First-principles data

When the (11-20) surface of NiAs-type CrSb (P63/mmc) (4.0 Å film) is calculated with GGA-PBE, the mean distance to the nearest neighbour is 2.703 Å, the distance between the film's outermost nuclei is 2.926 Å and the shortest distance between two atoms is 2.703 Å.
We ran r²SCAN on a neutral Li interstitial in NbPS (Immm) (30-atom cell, from the pure elements) and found that its formation energy is 0.45 eV.
When a (11-20)-oriented rhombohedral ordered Hf0.5Zr0.5Se2 surface (R-3m, no. 166) (9.9 Å thick film) is calculated with GGA-PBE, the work function is 4.80 eV.
We ran rev-vdW-DF2 on a (100)-oriented surface of löllingite (iron diarsenide) (15.8 Å thick film) (remark: doubtful) and found that its surface energy is 2.26 J/m².
When Li2TaNbO6 (R3) is calculated with HSE06@PBE, the calculated widest gap near the Fermi level is 5.543 eV and the calculated gap between filled and empty levels is 5.543 eV.
We ran HSE06@PBE on a (10-10)-oriented wurtzite magnesium telluride surface (P6_3mc, no. 186) (7.9 Å thick film) and found that its electron affinity is 3.07 eV.
We ran PET-OMat-S (machine-learned potential) on a neutral C interstitial (C_i) in fcc copper (pure-element reservoirs, 27-atom supercell) and found that its formation energy is 2.51 eV.
In the lab, CuInSe2 (chalcopyrite, I-42d) shows an electron affinity of 4.58 eV (300 K). We ran GGA-PBE on the (11-20) surface of CuInSe2 (P3m1) (4.1 Å film) and found that its electron affinity is 3.96 eV.
When a (110)-oriented thortveitite-type cadmium pyroarsenate surface (16.7 Å thick film) is calculated with GGA-PBE, the mean distance to the nearest neighbour is 1.824 Å, the distance between the film's outermost nuclei is 15.75 Å and the shortest distance between two atoms is 1.710 Å.
Experimentally, Fe3Ge (P63/mmc) has a volume of 12.21 Å³/atom (diffraction). We ran MACE-MPA-0 (machine-learned potential) on cubic Fe3Ge (iron germanide) (Pm-3m, no. 221) and found that its volume is 12.2 Å³ per atom.
When neutral antisite W on the Ti sublattice (W_Ti) (site 1 of 2) in tetragonal Ti2TaWN2 (titanium tantalum tungsten nitride) (P4mm, no. 99) (24-atom simulation cell) is calculated with GGA-PBEsol, the density of states within about 0.4 eV of the Fermi level is 0.695 states/eV per atom.
We ran DFT-LDA on YScAlN3 (P2/m) (remark: doubtful: the gap is so narrow that the bands may be inverted) and found that its mean electron effective mass is 0.26 electron masses.
We ran GGA-PBEsol on a (11-20)-oriented rhombohedral ordered CdS0.5Se0.5 surface (R3m, no. 160) (8.6 Å thick film) and found that its electron affinity is 4.35 eV.
We ran SCAN on a (100)-oriented surface of orthorhombic TiSnO4 (titanium tin oxide) (Cmmm, no. 65) (10.0 Å thick film) and found that its ionization potential is 7.85 eV.
When rhombohedral CdSnO3 (cadmium metastannate) (R32, no. 155) is calculated with MACE-MPA-0 (machine-learned potential), the shear modulus (Hill average) is 47.29 GPa, the Young's modulus (Hill average) is 127.3 GPa, the elastic constant C11 is 225.1 GPa, the elastic constant C12 is 132.7 GPa, the elastic constant C13 is 90.08 GPa and the elastic constant C33 is 186.4 GPa.
When MgGeP2 (sphalerite, F-43m) is measured, the band gap is 2.0 eV. We ran HSE06@PBE on tetragonal MgGeP2 (magnesium germanium phosphide) (I-42d, no. 122) and found that its calculated band gap is 2.15 eV.